First-principles data

* Fe6As2P (P-6): PET-OMat-S (machine-learned potential) bulk modulus 160 GPa
* Heusler MnCo2Si(1 1 0) surface, 7.8 Å film: LDA mean nearest-neighbour distance 2.327 Å, film thickness measured between the outermost atomic centers 6.007 Å, closest atom–atom distance 2.262 Å
* AlGaInN3 (P21): LDA lattice parameter a 5.611 Å, unit-cell parameter b 5.232 Å, c lattice constant 5.615 Å, mass density 5.892 g cm⁻³, mean nearest-neighbour distance 1.929 Å, conventional unit cell angle β 119.9 deg
* WCoP(0 1 0) surface (Pnma), 3.8 Å film: GGA-PBE WF 4.53 eV
* InMn2B2(1 0 0) surface (Cmmm), 8.6 Å film: PET-OMat-S (machine-learned potential) E_surf 2.02 J m-2
* Mo2WSi6(0 0 1) surface (C222), 13.2 Å film: r²SCAN (remark: doubtful: it includes the strain energy of another functional's geometry) E_surf 2.05 J m-2
* TaO2 (I41/amd), (110) surface, 4.3 Å film: GGA-PBEsol theoretical band gap Eg 0.00 eV [lab value: TaO2 (P42/mnm): band gap = 0.3 eV (film, spectroscopic ellipsometry)]
* PdCoTe4 (P2/m), neutral missing Te atom (next to 2 Co and 1 Pd), under -1.6% of biaxial strain in the (001) plane ({10-10} on the underlying hexagonal axes), 24-atom cell, from the pure elements: LDA E_form 1.97 eV
* IrTiO4(0 1 0) surface (Cmmm), 9.8 Å film: SevenNet-l3i5 (machine-learned potential) E_surf 0.76 J m-2
* CoRuSi2 (P4/mmm): GGA-PBEsol lattice parameter a 2.874 Å, c lattice constant 5.520 Å, mass density 7.872 g cm⁻³, mean nearest-neighbour distance 2.433 Å, closest atom–atom distance 2.407 Å
* Sc3InN4 (Pm-3m): r²SCAN volume per atom 11.8 Å3/atom
* ScInN2 (P3m1): GGA-PBE theoretical width of the largest electronic gap close to EF 1.509 eV, theoretical E_gap (HOMO-LUMO) 1.509 eV
* In3Ga2As3Sb2 (Cm), neutral In vacancy (next to 1 As and 3 Sb), 30-atom cell: HSEsol theoretical E_gap (HOMO-LUMO) 0.000 eV
* Ga2ZnTi (P4/mmm), neutral missing Ti atom, 32-atom cell: GGA-PBE N(E) within ~0.4 eV of EF 0.372 states/eV per atom
* alpha-PbO2-type SnO2 (Pbcn), (001) surface, 5.2 Å film: LDA E_surf 1.66 J m-2
* SnSiGe2 (Cm): GGA-PBEsol Hill shear modulus 41.08 GPa, Hill Young's modulus EH 101.8 GPa, enthalpy of mixing ΔH_mix from the P63mc end members SiGe and SnGe 13.35 meV/atom, ν_VRH 0.239, empirical Vickers hardness estimate 6.203 GPa, longitudinal wave velocity of the polycrystalline aggregate 4.924 km s⁻¹